First-principles data

## ZrCaGeO5 (space group C2/c)
GGA-PBEsol results
remark: without LO-TO splitting
maximum zone-center phonon frequency (no LO-TO splitting): 838 cm-1

## Lu2O3 (space group Pbcn)
GGA-PBEsol results
remark: without LO-TO splitting
maximum zone-center phonon frequency (no LO-TO splitting): 586 cm-1
measured: Lu2O3 (Ia-3): highest zone-centre phonon 612 cm⁻¹ (Raman)

## GaIr2Zn (space group Fm-3m), on the lattice of ZnCo2Ga
GGA-PBEsol results
remark: without LO-TO splitting
maximum zone-center phonon frequency (no LO-TO splitting): 308 cm-1

## AgNa3Te (space group P6_3/m)
HSE results
remark: without LO-TO splitting
maximum zone-center phonon frequency (no LO-TO splitting): 249 cm-1

## Pt2HfSe5Te (space group P3m1), -1.6% biaxial strain in the (0001) plane
rVV10 results
remark: without LO-TO splitting
maximum zone-center phonon frequency (no LO-TO splitting): 215 cm-1

## TiVGe (space group P4/nmm)
PET-MAD-S 1.6 (machine-learned potential) results
remark: without LO-TO splitting
maximum zone-center phonon frequency (no LO-TO splitting): 304 cm-1

## CoFeCrSi (space group F-43m)
BEEF-vdW results
remark: without LO-TO splitting
maximum zone-center phonon frequency (no LO-TO splitting): 328 cm-1

## AuCu4 (space group I4/m)
GGA-PBEsol results
remark: without LO-TO splitting
maximum zone-center phonon frequency (no LO-TO splitting): 216 cm-1

## Zr2FeZn (space group P4/mmm)
r²SCAN results
remark: without LO-TO splitting
maximum zone-center phonon frequency (no LO-TO splitting): 213 cm-1

## Nb2VCN2 (space group I4/mmm)
MACE-MPA-0 (machine-learned potential) results
remark: without LO-TO splitting
maximum zone-center phonon frequency (no LO-TO splitting): 751 cm-1

## PtRhMo2 (space group Pmmm)
GGA-PBEsol results
remark: without LO-TO splitting
maximum zone-center phonon frequency (no LO-TO splitting): 227 cm-1

## InGa3P2Sb2 (space group R3m), +3% shear strain between [11-20] and [1-100]
SOGGA results
remark: without LO-TO splitting
maximum zone-center phonon frequency (no LO-TO splitting): 353 cm-1

## Zn4Cd2S3Se3 (space group P3m1)
HSE results
remark: without LO-TO splitting
maximum zone-center phonon frequency (no LO-TO splitting): 324 cm-1

## PbIn2GeTe2 (space group Cm), +1% biaxial strain in the (001) plane
rVV10 results
remark: without LO-TO splitting
maximum zone-center phonon frequency (no LO-TO splitting): 201 cm-1

## Ta2ScLuO8 (space group I-4m2)
MACE-MPA-0 (machine-learned potential) results
remark: without LO-TO splitting
maximum zone-center phonon frequency (no LO-TO splitting): 917 cm-1

## PoGa2Te4 (space group I4/m)
r²SCAN results
remark: without LO-TO splitting
maximum zone-center phonon frequency (no LO-TO splitting): 233 cm-1